## CuNiTaSi₂ (I4̄m2, tetragonal)
HSE06 results
average volume per atom: 12.9 Å^3/atom

## cubic perovskite CaRbH₃
r2SCAN results
average volume per atom: 18.4 Å^3/atom
experiment: volume = 18.80 Å³/atom (diffraction)

## Co₂CaSi₂ (I4/mmm, tetragonal)
PBEsol results
average volume per atom: 14.5 Å^3/atom

## MgCd4S2Se3 (R3m), -1.5% uniaxial strain along [0001]
Hartree-Fock results
average volume per atom: 28.7 Å^3/atom

## C14 MoBe₂
PET-OMAD-S (machine-learned potential) results
average volume per atom: 10.2 Å^3/atom

## HfZrGe2O8 (Cm), at 5 GPa
optB88-vdW results
average volume per atom: 12.2 Å^3/atom

## Al₂GaTi (I4/mmm, tetragonal)
PET-OMat-S (machine-learned potential) results
average volume per atom: 15.9 Å^3/atom

## TiZnN₂ (P3m1, trigonal)
PET-OMat-S+D3(BJ) (machine-learned potential) results
average volume per atom: 10.6 Å^3/atom

## rutile SnO₂ (P4₂/mnm, tetragonal)
AM05 results
average volume per atom: 12.2 Å^3/atom
experiment: volume = 11.91 Å³/atom (diffraction)

## CoLuSi (P4/nmm, tetragonal)
MS0 results
average volume per atom: 16.0 Å^3/atom

## Ba2LuAsO6 (Fm-3m)
AM05 results
average volume per atom: 13.6 Å^3/atom

## Zn₂RuNb (P4/mmm, tetragonal)
PET-MAD-S 1.6 (machine-learned potential) results
average volume per atom: 14.7 Å^3/atom